Simulation summary

| Formula | Space group | System | Theory | Result | experiment |
|---|---|---|---|---|---|
| Cu | Fm-3m | - | PBEsol | density of states N(E) averaged over approximately E_F ± 0.4 eV 0.326 states/eV per atom; G_H 59.13 GPa; modulus of elasticity (Hill average) 158.5 GPa; second-order elastic constant C11 206.0 GPa; second-order elastic constant C12 145.6 GPa; second-order elastic constant C44 92.49 GPa | shear modulus 44 GPa (fcc), Young's modulus 124 GPa (fcc), C11 168 GPa (single crystal, 300 K), C12 121 GPa (fcc, single crystal), C44 75.4 GPa (at room temperature, by averaging published measurements, on single crystals) |
| CuPt-ordered GaAlAs2 | - | - | r2SCAN | lattice parameter a 4.012 Å; c lattice constant 19.65 Å; ρ_calc 4.485 g/cm³; mean nearest-neighbour (NN) spacing 2.455 Å; shortest interatomic distance d_min 2.453 Å | - |
| monoclinic zirconium titanium telluride ZrTiTe4 | P2/m | - | rev-vdW-DF2 | theoretical band gap E_g 0.0 eV | - |
| trigonal Ru-Ir compound RuIr2 | P-3m1 | (0001) face, t_film = 20.1 Å | PBE | work function φ 5.3 eV | - |